Computed values

## hexagonal close-packed Ru
EAM (force field) results
mean atomic volume: 13.6 A^3/atom
experimental value: volume = 13.55 Å³/atom (diffraction)

## ZrPbO₂Se (P4/mmm), at 20 GPa
MACE-MPA-0 (machine-learned potential) results
mean atomic volume: 16.6 A^3/atom

## trigonal Te (P3121)
PBE results
mean atomic volume: 35.0 A^3/atom
experimental value: volume = 33.77 Å³/atom (diffraction)

## Ba2TiSnO6 (P4/mmm), -1.5% biaxial strain in the (001) plane
LDA results
mean atomic volume: 12.8 A^3/atom

## Co₄RuSi₁₀ (R-3m)
PET-OMat-S (machine-learned potential) results
mean atomic volume: 13.3 A^3/atom

## BaAl4 (I4/mmm)
PET-MAD-S 1.6 (machine-learned potential) results
mean atomic volume: 23.6 A^3/atom

## cubic perovskite ZrBaO₃, -1.5% biaxial strain in the (001) plane
CHGNet 0.3.0+D3(BJ) (machine-learned potential) results
mean atomic volume: 14.8 A^3/atom
experimental value: unstrained ZrBaO3 (Pm-3m): volume = 14.73 Å³/atom (diffraction)

## AuPt (Pm-3m)
MACE-MPA-0 (machine-learned potential) results
mean atomic volume: 17.0 A^3/atom

## PtGe (P6₃/mmc)
r2SCAN results
mean atomic volume: 17.1 A^3/atom
experimental value: PtGe (Pnma): volume = 16.08 Å³/atom (diffraction)

## Mo₃W (P2/m), -1.5% biaxial strain in the (001) plane
PBEsol results
mean atomic volume: 15.2 A^3/atom

## sanmartinite (WZnO₄), +0.75% uniaxial strain along [100]
MACE-MPA-0 (machine-learned potential) results
mean atomic volume: 11.6 A^3/atom
experimental value: unstrained WZnO4 (P2/c): volume = 11.07 Å³/atom (293 K, diffraction)

## Ir2Ag3Cu11 (P3m1)
PET-OMat-S (machine-learned potential) results
mean atomic volume: 13.4 A^3/atom